Simulation summary

GeSi6C6Sn (R3m)
functional: GGA-PBEsol
calculated band gap: 0.0 eV

Bi2Se2Te (R3m)
functional: GW (G0W0 from PBE)
calculated band gap: 0.7 eV
measured: Bi2Se2Te (alloy, R-3m): band gap 0.25 eV (ARPES at 10-80 K)

zircon-type YbAsO4, +3% uniaxial strain along [001], other dimensions held
functional: HSE
mean distance to the nearest neighbour: 1.791 Å
shortest distance from Yb to its first shell of neighbours: 2.257 Å
longest distance from Yb to its first shell of neighbours: 2.434 Å

MgZn3SeTe3 (P3m1), on the lattice of MgCd3SeTe3
functional: r²SCAN
calculated band gap: 0.8 eV